[PET-OMAD-S (machine-learned potential)] AlBN2 [P3m1]: ΔHf = -1.06 eV/atom
[GGA-PBEsol] CsRbSn2Br6 [P4/mmm], +1% biaxial strain in the (100) plane: calculated minimum direct energy gap = 0.475 eV
[PET-OMat-S (machine-learned potential)] Ta5WC2N4 [Cm] (remark: without LO-TO splitting): highest phonon wavenumber at q = 0 (without LO–TO splitting) = 750 cm^-1
[PET-OMAD-S (machine-learned potential)] CdHgTe2 [P-4m2]: ΔHf = -0.25 eV/atom
[PBE+D3(BJ)] KLaF4 [P-6m2], constrained to the AgLaF4 lattice: calculated minimum direct energy gap = 4.765 eV
[PET-OMAD-S (machine-learned potential)] Al2PSb [R3m], -1.5% biaxial strain in the (10-10) plane (remark: without LO-TO splitting): highest phonon wavenumber at q = 0 (without LO–TO splitting) = 423 cm^-1
[PBE+D3(BJ)] simple cubic Sn: calculated band gap Eg = 0.00 eV; vs experiment: Sn (α, Fd-3m): band gap 0.0 eV (0 K)
[GGA-PBEsol] Ta2Nb4C3 [C2/m], C2/m order with 39% unlike pairs: density of states N(E) averaged over approximately EF ± 0.2 eV = 0.338 states/eV per atom, E_rel (reference: C2/m ordering, 50% unlike pairs) = 0.105 meV per atom
[GGA-PBE] SnPbZr2O6 [Pmm2], under uniaxial strain of +0.75% in the [010] direction: distance from zirconium to the furthest atom in its first coordination sphere = 2.366 Å, mean transverse normal strain = -0.287 %
[revTPSS] YLuAl2O6 [P-3m1]: conduction-band effective mass = 0.37 m_0
[GGA-PBE] PbGeO3 [Cm], under uniaxial strain of -1% in the [100] direction: calculated minimum direct energy gap = 1.032 eV
[GGA-PBE] Sb2Se2Te, freestanding sheet: length of lattice vector a = 4.141 Å, average distance from each atom to its closest neighbor = 2.925 Å, out-of-plane distance between the outermost atoms = 6.991 Å
[r²SCAN] CoFeN2 [P-4m2]: density of states N(E) averaged over approximately EF ± 0.2 eV = 0.620 states/eV per atom, mean Fermi speed = 3.287 10⁵ m/s
[r²SCAN] MnCr2O4 [F-43m]: maximum local spin moment = 3.935 μ_B
[mBJ] Y2O3 [R-3c]: calculated minimum direct energy gap = 6.206 eV; vs experiment: Y2O3 (Ia-3): band gap 5.6 eV (approximate value)
[GGA-PBE] V4Ni4Si5P2 [I4/mmm]: maximum local spin moment = 0.000 μ_B
[PBE+D3(BJ)] GeSiC2 [P-6m2], +0.75% equibiaxial strain in (0001): length of lattice vector a = 3.185 Å, unit-cell edge length c = 6.689 Å, ρ_calc = 3.525 g/cc, average distance from each atom to its closest neighbor = 1.839 Å, d_min(Ge–first shell) = 1.839 Å, distance from germanium to the furthest atom in its first coordination sphere = 1.839 Å
[MS2] Ge2Mn2O5 [P-3m1]: calculated band gap Eg = 0.00 eV
[GGA-PBEsol] YLaCl6 [P-6], +1% equibiaxial strain in (0001): energy relative to the unstrained structure = 0.223 meV per atom, average in-plane normal stress (+ tensile, − compressive) = 0.399 GPa
[GLLB-SC] kesterite Cu2MgSnS4: calculated minimum direct energy gap = 1.383 eV; vs experiment: Cu2MgSnS4 (I-4): band gap 1.55 eV (film, optical absorption)
[PW91] LuSeF [R-3m]: calculated minimum direct energy gap = 2.546 eV
[LDA (VWN)] LiIr [P-6m2], +2.25% shear strain between [0001] and [11-20]: density of states N(E) averaged over approximately EF ± 0.2 eV = 0.629 states/eV per atom
[PET-OMAD-S+D3(BJ) (machine-learned potential)] beta-GaSe: ΔHf = -0.52 eV/atom; vs experiment: GaSe (phase not stated): formation enthalpy -161.2 kJ/mol
[GGA-PBEsol] H2NbBiO6 [R-3]: conduction-band effective mass = 0.83 m_0
[HSE06@PBE] BiSbO4 [Cmmm], under uniaxial strain of +2.4% in the [001] direction: calculated band gap Eg = 1.66 eV
[GGA-PBEsol] Y2InGaO6 [P-6m2]: volume = 13.4 Å3/atom
[GGA-PBE] Cd3ZnSSe3 [R3m]: elastic tensor component C33 = 83.04 GPa, elastic tensor component C44 = 15.57 GPa, Voigt-Reuss-Hill Poisson ratio ν_VRH = 0.338, speed of sound (longitudinal, polycrystalline) = 3.782 km s⁻¹, transverse elastic wave velocity in the polycrystal = 1.870 km s⁻¹, θD from the mean sound velocity = 208.0 K
[PET-OMat-S (machine-learned potential)] PtCoNi2 [R3m]: elastic tensor component C44 = 80.12 GPa, Voigt-Reuss-Hill Poisson ratio ν_VRH = 0.296, speed of sound (longitudinal, polycrystalline) = 5.178 km s⁻¹, transverse elastic wave velocity in the polycrystal = 2.788 km s⁻¹, θD from the mean sound velocity = 401.1 K
[MACE-MPA-0 (machine-learned potential)] Na2TeO [P31m]: elastic tensor component C44 = 4.21 GPa
[GGA-PBE] Ga4AlAs4Sb [Imm2]: volume = 24.9 Å3/atom
[PBE+D3(BJ)] LiICl2 [R-3m], 4.5 GPa (remark: doubtful): calculated band gap Eg = 0.95 eV
[Stillinger-Weber (force field)] Zn2SeTe [R3m] (remark: without LO-TO splitting): highest phonon wavenumber at q = 0 (without LO–TO splitting) = 314 cm^-1